Simulation summary

RhSbTe [P2_13, No. 198] by Boltzmann equation in r2SCAN => share of the lattice thermal conductivity that is tunnelling between modes at 300 K by the Boltzmann equation in r2SCAN 1.14 %, ratio of the best direction's lattice thermal conductivity to the worst's at 300 K by the Boltzmann equation in r2SCAN 1.00, lattice thermal conductivity in its worst direction at 300 K by the Boltzmann equation in r2SCAN 16.22 W/(m K), mean width of the phonons, as a share of their frequency, at 300 K by the Boltzmann equation in r2SCAN 0.24 %, mean lattice thermal conductivity at 300 K by the Boltzmann equation in r2SCAN 16.22 W/(m K)
AlSiCN [P3m1, No. 156] by Boltzmann equation in r2SCAN => share of the lattice thermal conductivity that is tunnelling between modes at 300 K by the Boltzmann equation in r2SCAN 0.02 %, ratio of the best direction's lattice thermal conductivity to the worst's at 300 K by the Boltzmann equation in r2SCAN 1.44, lattice thermal conductivity in its worst direction at 300 K by the Boltzmann equation in r2SCAN 231.84 W/(m K), mean width of the phonons, as a share of their frequency, at 300 K by the Boltzmann equation in r2SCAN 0.19 %, mean lattice thermal conductivity at 300 K by the Boltzmann equation in r2SCAN 300.16 W/(m K)
Sn5Te6 (tin telluride) [R-3m, No. 166] by Boltzmann equation in r2SCAN+rVV10 => share of the lattice thermal conductivity that is tunnelling between modes at 300 K by the Boltzmann equation in r2SCAN 13.82 %, mean width of the phonons, as a share of their frequency, in r2SCAN with dispersion forces at 300 K 1.9 %
Y2TeO6 [P212121] by Boltzmann equation in r2SCAN => share of the lattice thermal conductivity that is tunnelling between modes at 300 K by the Boltzmann equation in r2SCAN 8.20 %, ratio of the best direction's lattice thermal conductivity to the worst's at 300 K by the Boltzmann equation in r2SCAN 1.11, lattice thermal conductivity in r2SCAN at 300 K in the worst direction 4.16 W/(m K), mean width of the phonons, as a share of their frequency, at 300 K by the Boltzmann equation in r2SCAN 1.57 %, mean lattice thermal conductivity at 300 K by the Boltzmann equation in r2SCAN 4.34 W/(m K)
chalcopyrite GaCuS2 [I-42d, No. 122] by Boltzmann equation in r2SCAN => share of the lattice thermal conductivity that is tunnelling between modes at 300 K by the Boltzmann equation in r2SCAN 1.52 %, ratio of the best direction's lattice thermal conductivity to the worst's at 300 K by the Boltzmann equation in r2SCAN 1.13, lattice thermal conductivity in its worst direction at 300 K by the Boltzmann equation in r2SCAN 10.66 W/(m K), mean width of the phonons, as a share of their frequency, at 300 K by the Boltzmann equation in r2SCAN 2.78 %, mean lattice thermal conductivity in r2SCAN at 300 K 11.11 W/(m K) [expt.: thermal conductivity 9.3 W/(m K) (295 K)]
Cd5Te4S [Imm2, No. 44] by Boltzmann equation in r2SCAN+rVV10 => share of the lattice thermal conductivity that is tunnelling between modes at 300 K by the Boltzmann equation in r2SCAN 4.05 %, ratio of the best direction's lattice thermal conductivity to the worst's at 300 K by the Boltzmann equation in r2SCAN 1.26, lattice thermal conductivity in its worst direction at 300 K by the Boltzmann equation in r2SCAN 2.57 W/(m K), mean width of the phonons, as a share of their frequency, at 300 K by the Boltzmann equation in r2SCAN 2.64 %, mean lattice thermal conductivity in r2SCAN with dispersion forces at 300 K 2.94 W/(m K)
Ba2HfO4 (barium hafnium oxide) [I4/mmm, No. 139] by Boltzmann equation in r2SCAN => share of the lattice thermal conductivity that is tunnelling between modes at 300 K by the Boltzmann equation in r2SCAN 6.35 %, ratio of the best direction's lattice thermal conductivity to the worst's at 300 K by the Boltzmann equation in r2SCAN 1.41, lattice thermal conductivity in r2SCAN at 300 K in the worst direction 3.56 W/(m K), mean width of the phonons, as a share of their frequency, at 300 K by the Boltzmann equation in r2SCAN 3.11 %, mean lattice thermal conductivity at 300 K by the Boltzmann equation in r2SCAN 4.52 W/(m K)
GeSi2Se6 [C2/c, No. 15] by Boltzmann equation in r2SCAN+rVV10 => share of the lattice thermal conductivity that is tunnelling between modes at 300 K by the Boltzmann equation in r2SCAN 7.69 %, ratio of the best direction's lattice thermal conductivity to the worst's at 300 K by the Boltzmann equation in r2SCAN 1.36, lattice thermal conductivity in its worst direction at 300 K by the Boltzmann equation in r2SCAN 1.56 W/(m K), mean width of the phonons, as a share of their frequency, at 300 K by the Boltzmann equation in r2SCAN 1.47 %, mean lattice thermal conductivity at 300 K by the Boltzmann equation in r2SCAN 1.79 W/(m K)
TiYSbO6 [P312, No. 149] by Boltzmann equation in r2SCAN => share of the lattice thermal conductivity that is tunnelling between modes at 300 K by the Boltzmann equation in r2SCAN 2.77 %, ratio of the best direction's lattice thermal conductivity to the worst's at 300 K by the Boltzmann equation in r2SCAN 1.27, lattice thermal conductivity in its worst direction at 300 K by the Boltzmann equation in r2SCAN 7.43 W/(m K), mean width of the phonons, as a share of their frequency, at 300 K by the Boltzmann equation in r2SCAN 1.67 %, mean lattice thermal conductivity in r2SCAN at 300 K 8.76 W/(m K)
huntite-type YGa3B4O12 [R32, No. 155] by Boltzmann equation in r2SCAN => share of the lattice thermal conductivity that is tunnelling between modes at 300 K by the Boltzmann equation in r2SCAN 12.00 %, ratio of the best direction's lattice thermal conductivity to the worst's at 300 K by the Boltzmann equation in r2SCAN 1.30, lattice thermal conductivity in its worst direction at 300 K by the Boltzmann equation in r2SCAN 4.08 W/(m K), mean width of the phonons, as a share of their frequency, at 300 K by the Boltzmann equation in r2SCAN 2.00 %, mean lattice thermal conductivity in r2SCAN at 300 K 4.49 W/(m K)
α-NaVO3 [C2/c] by Boltzmann equation in r2SCAN => share of the lattice thermal conductivity that is tunnelling between modes at 300 K by the Boltzmann equation in r2SCAN 33.05 %, ratio of the best direction's lattice thermal conductivity to the worst's at 300 K by the Boltzmann equation in r2SCAN 2.71, lattice thermal conductivity in r2SCAN at 300 K in the worst direction 0.98 W/(m K), mean width of the phonons, as a share of their frequency, at 300 K by the Boltzmann equation in r2SCAN 7.73 %, mean lattice thermal conductivity at 300 K by the Boltzmann equation in r2SCAN 1.55 W/(m K)
ZnBeO2 (zinc beryllium oxide) [I-42d, No. 122] by Boltzmann equation in r2SCAN => share of the lattice thermal conductivity that is tunnelling between modes at 300 K by the Boltzmann equation in r2SCAN 1.14 %, ratio of the best direction's lattice thermal conductivity to the worst's at 300 K by the Boltzmann equation in r2SCAN 1.20, lattice thermal conductivity in r2SCAN at 300 K in the worst direction 23.44 W/(m K), mean width of the phonons, as a share of their frequency, at 300 K by the Boltzmann equation in r2SCAN 0.89 %, mean lattice thermal conductivity at 300 K by the Boltzmann equation in r2SCAN 26.59 W/(m K)
BiTeCl [P6_3mc, No. 186] by Boltzmann equation in r2SCAN+rVV10 => share of the lattice thermal conductivity that is tunnelling between modes at 300 K by the Boltzmann equation in r2SCAN 2.46 %, ratio of the best direction's lattice thermal conductivity to the worst's at 300 K by the Boltzmann equation in r2SCAN 4.20, lattice thermal conductivity in its worst direction at 300 K by the Boltzmann equation in r2SCAN 0.79 W/(m K), mean width of the phonons, as a share of their frequency, at 300 K by the Boltzmann equation in r2SCAN 2.56 %, mean lattice thermal conductivity at 300 K by the Boltzmann equation in r2SCAN 2.48 W/(m K), mean lattice thermal conductivity in r2SCAN with dispersion forces at 300 K in grains of 20 nm 1.09 W/(m K)
Mg2HgCdSe4 (magnesium mercury cadmium selenide) [I-42m, No. 121] by Boltzmann equation in r2SCAN+rVV10 => share of the lattice thermal conductivity that is tunnelling between modes at 300 K by the Boltzmann equation in r2SCAN 5.84 %, ratio of the best direction's lattice thermal conductivity to the worst's at 300 K by the Boltzmann equation in r2SCAN 1.79, lattice thermal conductivity in its worst direction at 300 K by the Boltzmann equation in r2SCAN 1.24 W/(m K), mean width of the phonons, as a share of their frequency, at 300 K by the Boltzmann equation in r2SCAN 2.60 %, mean lattice thermal conductivity at 300 K by the Boltzmann equation in r2SCAN 1.89 W/(m K), mean lattice thermal conductivity in r2SCAN with dispersion forces at 300 K in grains of 50 nm 1.1 W/(m K)
Mg5Te4S [I-4m2] by Boltzmann equation in r2SCAN+rVV10 => share of the lattice thermal conductivity that is tunnelling between modes at 300 K by the Boltzmann equation in r2SCAN 1.29 %, ratio of the best direction's lattice thermal conductivity to the worst's at 300 K by the Boltzmann equation in r2SCAN 1.54, lattice thermal conductivity in r2SCAN with dispersion forces at 300 K in the worst direction 5.59 W/(m K), mean width of the phonons, as a share of their frequency, at 300 K by the Boltzmann equation in r2SCAN 0.91 %, mean lattice thermal conductivity at 300 K by the Boltzmann equation in r2SCAN 7.62 W/(m K)
MgCrO4 (magnesium chromium oxide) [Cmcm, No. 63] by Boltzmann equation in r2SCAN => share of the lattice thermal conductivity that is tunnelling between modes at 300 K by the Boltzmann equation in r2SCAN 3.34 %, ratio of the best direction's lattice thermal conductivity to the worst's at 300 K by the Boltzmann equation in r2SCAN 1.82, lattice thermal conductivity in its worst direction at 300 K by the Boltzmann equation in r2SCAN 7.33 W/(m K), mean width of the phonons, as a share of their frequency, at 300 K by the Boltzmann equation in r2SCAN 1.51 %, mean lattice thermal conductivity at 300 K by the Boltzmann equation in r2SCAN 9.64 W/(m K), mean lattice thermal conductivity in r2SCAN at 300 K in grains of 50 nm 6.1 W/(m K)
Ta2O5 (tantalum oxide) [Pmmn, No. 59] by Boltzmann equation in r2SCAN => share of the lattice thermal conductivity that is tunnelling between modes at 300 K by the Boltzmann equation in r2SCAN 4.67 %, ratio of the best direction's lattice thermal conductivity to the worst's at 300 K by the Boltzmann equation in r2SCAN 3.67, lattice thermal conductivity in its worst direction at 300 K by the Boltzmann equation in r2SCAN 4.77 W/(m K), mean width of the phonons, as a share of their frequency, at 300 K by the Boltzmann equation in r2SCAN 2.70 %, mean lattice thermal conductivity at 300 K by the Boltzmann equation in r2SCAN 10.82 W/(m K), mean lattice thermal conductivity in r2SCAN at 300 K in grains of 20 nm 6.25 W/(m K) [expt.: Ta2O5 (phase not stated): thermal conductivity 0.2 W/(m K) (thin film coating, photothermal displacement)]
kotoite-type Mn3B2O6 by Boltzmann equation in r2SCAN => share of the lattice thermal conductivity that is tunnelling between modes at 300 K by the Boltzmann equation in r2SCAN 12.89 %, mean width of the phonons, as a share of their frequency, at 300 K by the Boltzmann equation in r2SCAN 3.29 %
FeAl2Se4 (iron aluminum selenide) [P-3m1, No. 164] by Boltzmann equation in r2SCAN+rVV10 => share of the lattice thermal conductivity that is tunnelling between modes at 300 K by the Boltzmann equation in r2SCAN 2.19 %, mean width of the phonons, as a share of their frequency, in r2SCAN with dispersion forces at 300 K 2.3 %
BaMo2O12As2 [P2_1/c, No. 14] by Boltzmann equation in r2SCAN => share of the lattice thermal conductivity that is tunnelling between modes at 300 K by the Boltzmann equation in r2SCAN 19.99 %, ratio of the best direction's lattice thermal conductivity to the worst's at 300 K by the Boltzmann equation in r2SCAN 2.25, lattice thermal conductivity in its worst direction at 300 K by the Boltzmann equation in r2SCAN 1.19 W/(m K), mean width of the phonons, as a share of their frequency, at 300 K by the Boltzmann equation in r2SCAN 2.35 %, mean lattice thermal conductivity in r2SCAN at 300 K 1.76 W/(m K)
MgCd4S5 (magnesium cadmium sulfide) [I-4, No. 82] by Boltzmann equation in r2SCAN => share of the lattice thermal conductivity that is tunnelling between modes at 300 K by the Boltzmann equation in r2SCAN 1.23 %, ratio of the best direction's lattice thermal conductivity to the worst's at 300 K by the Boltzmann equation in r2SCAN 1.21, lattice thermal conductivity in its worst direction at 300 K by the Boltzmann equation in r2SCAN 6.84 W/(m K), mean width of the phonons, as a share of their frequency, at 300 K by the Boltzmann equation in r2SCAN 1.24 %, mean lattice thermal conductivity in r2SCAN at 300 K 7.82 W/(m K)
BaW4O12 [Im-3m] by Boltzmann equation in r2SCAN => share of the lattice thermal conductivity that is tunnelling between modes at 300 K by the Boltzmann equation in r2SCAN 4.66 %, mean width of the phonons, as a share of their frequency, at 300 K by the Boltzmann equation in r2SCAN 1.31 %
CuZn2GaTe4 (copper zinc gallium telluride) [I-42m, No. 121] by Boltzmann equation in r2SCAN+rVV10 => share of the lattice thermal conductivity that is tunnelling between modes at 300 K by the Boltzmann equation in r2SCAN 1.07 %, ratio of the lattice thermal conductivity in r2SCAN with dispersion forces at 300 K in the best direction to that in the worst 1.01, lattice thermal conductivity in r2SCAN with dispersion forces at 300 K in the worst direction 12.98 W/(m K), mean width of the phonons, as a share of their frequency, in r2SCAN with dispersion forces at 300 K 1.0 %, mean lattice thermal conductivity at 300 K by the Boltzmann equation in r2SCAN 13.06 W/(m K)
InAlP2 (indium aluminum phosphide) [P-4m2, No. 115] by Boltzmann equation in r2SCAN => share of the lattice thermal conductivity that is tunnelling between modes at 300 K by the Boltzmann equation in r2SCAN 0.13 %, ratio of the best direction's lattice thermal conductivity to the worst's at 300 K by the Boltzmann equation in r2SCAN 1.48, lattice thermal conductivity in its worst direction at 300 K by the Boltzmann equation in r2SCAN 28.47 W/(m K), mean width of the phonons, as a share of their frequency, at 300 K by the Boltzmann equation in r2SCAN 0.54 %, mean lattice thermal conductivity in r2SCAN at 300 K 37.5 W/(m K)